Computed values

B2 CuPd (Pm3̄m, cubic), -2% uniaxial strain along [110]; r2SCAN; average band velocity magnitude at EF 4.180 10⁵ m/s; direction-averaged ωp 5.953 eV; mean ρ0 × λ over crystal directions 9.981 10⁻¹⁶ Ω m²; E_strain 2.048 meV/atom; longitudinal stress in uniaxial tension (+) or compression (−) -2.283 GPa
ordered Si₀.₅Ge₀.₂₅Sn₀.₂₅ (Fmm2, orthorhombic); PET-OMat-S (machine-learned potential); volume 26.1 A^3/atom
zinc-blende CdSe (F-43m); PBEsol; bulk modulus B 52 GPa; vs measured: CdSe (wurtzite, P63mc): bulk modulus = 53 GPa
Ca₃GeP (Pm3̄m, cubic); r2SCAN; bulk modulus B 38 GPa
layered hexagonal MgMoN₂, at 12 GPa; PET-OMat-S (machine-learned potential); volume 9.4 A^3/atom; vs measured: MgMoN2 (P63/mmc) at ambient pressure: volume = 9.68 Å³/atom (298 K, diffraction)
KNa3I4 (Pm-3m); PBEsol; static dielectric constant κ 8.3
4H-metallic silver, started as P63/mmc; PBEsol; calculated Eg 0.00 eV; vs measured: Ag (Fm-3m): band gap = 0 eV (a metal, no gap)
ordered ScSe₀.₂₅S₀.₇₅ (Pm3̄m, cubic); PET-OMAD-S (machine-learned potential); heat of formation -1.93 eV per atom
antifluorite Li2Se (Fm-3m); PBE; bulk modulus B 34 GPa
AlBN2 (R3m), -0.5% uniaxial strain along [0001]; PET-OMAD-S (machine-learned potential); mean κ_lat (T = 300 K) 34.27 W/mK; κ_lat ⊥ c at 300 K 30.69 W/mK; c-axis lattice thermal conductivity at 300 K 41.44 W/mK; orientation-averaged phonon thermal conductivity at 300 K for isotopically pure material 34.68 W/mK
AgAl₅MoW (P4/mmm, tetragonal); PET-OMat-S (machine-learned potential); GH 86.71 GPa; Hill-averaged Young's modulus 216.6 GPa; stiffness matrix element C11 233.0 GPa; stiffness matrix element C12 130.7 GPa; stiffness matrix element C13 80.50 GPa; stiffness matrix element C33 247.5 GPa
gamma-TiCu (P4/nmm); r2SCAN; volume 14.1 A^3/atom; vs measured: volume = 14.22 Å³/atom (diffraction)
LaCd (R-3m); PBEsol; bulk modulus B 50 GPa
rhombohedral barium metatitanate, at 5 GPa; PW91; calculated direct band gap 2.571 eV; vs measured: BaTiO3 (tetragonal, P4mm) at ambient pressure: smallest direct gap = 3.05 eV (single crystal, 298 K, from k^2 extrapolation, optical absorption edge)
Al₂RhTi (P4/mmm, tetragonal); PBEsol; near-Fermi-level density of states (DOS, window half-width ≈ 0.2 eV) 0.727 states/eV per atom; average band velocity magnitude at EF 3.770 10⁵ m/s; GH 68.75 GPa; Hill-averaged Young's modulus 180.0 GPa; stiffness matrix element C11 218.3 GPa; stiffness matrix element C12 139.2 GPa
hexagonal close-packed yttrium, +1.5% biaxial strain in the (0001) plane; AM05 (remark: without LO-TO splitting); highest Γ-point phonon frequency 161 cm⁻¹
L12 Ni3Ge (Pm-3m), +1.6% uniaxial strain along [111]; PBEsol; average band velocity magnitude at EF 1.626 10⁵ m/s; direction-averaged ωp 1.743 eV; intraband plasma frequency ωp (E ∥ ab) 1.757 eV; unscreened plasma frequency along c 1.713 eV; mean ρ0 × λ over crystal directions 26.03 10⁻¹⁶ Ω m²; basal-plane ρλ 25.46 10⁻¹⁶ Ω m²
GeV₃ (Pm3̄n, cubic), on the lattice of V3Sn; PBE; near-Fermi-level density of states (DOS, window half-width ≈ 0.2 eV) 1.502 states/eV per atom
BeS₂Zn (P4̄m2, tetragonal); PET-OMat-S (machine-learned potential); heat of formation -0.92 eV per atom
InAl2PAs2 (I-4m2); PBEsol; bulk modulus B 71 GPa
RhCuIn2 (P4/mmm); PBEsol; near-Fermi-level density of states (DOS, window half-width ≈ 0.2 eV) 0.460 states/eV per atom; average band velocity magnitude at EF 5.710 10⁵ m/s; GH 27.40 GPa; Hill-averaged Young's modulus 76.86 GPa; stiffness matrix element C11 140.6 GPa; stiffness matrix element C12 125.5 GPa
beta-cristobalite silicon(IV) oxide (I4̄2d, tetragonal); rSCAN; volume 14.9 A^3/atom; vs measured: SiO2 (P3121): volume = 12.56 Å³/atom (diffraction)
GaN₃ScY (P3m1, trigonal); PET-MAD-S 1.6 (machine-learned potential); bulk modulus B 187 GPa
B32 lithium aluminide, -1.5% uniaxial strain along [111]; PBEsol; ρ0λ along c 42.28 10⁻¹⁶ Ω m²; E_strain 1.230 meV/atom; longitudinal stress in uniaxial tension (+) or compression (−) -1.815 GPa